First-principles data

When wurtzite InN (biaxially strained by -1.5% in the (10-10) plane) is calculated with mBJ, the calculated lowest direct bandgap is 0.838 eV. In the lab, unstrained InN (P63mc) shows a band gap of 0.7 eV (photoluminescence).
We ran GLLB-SC on BaSrSc2S6 in Cm and found that its calculated lowest direct bandgap is 3.892 eV.
We ran DD-r²SCANH on KTaO3 in Pm-3m (+1.5% equibiaxial strain in (110), other strain components zero) and found that its calculated lowest direct bandgap is 4.492 eV. As measured, unstrained KTaO3 (Pm-3m) has a smallest direct gap of 4.15 eV (295 K, spectroscopic ellipsometry).
When Ac2SeSBr2 in P-4m2 (+1.5% biaxial strain in the (001) plane, other dimensions held) is calculated with r²SCAN+D3(BJ), the calculated lowest direct bandgap is 3.634 eV.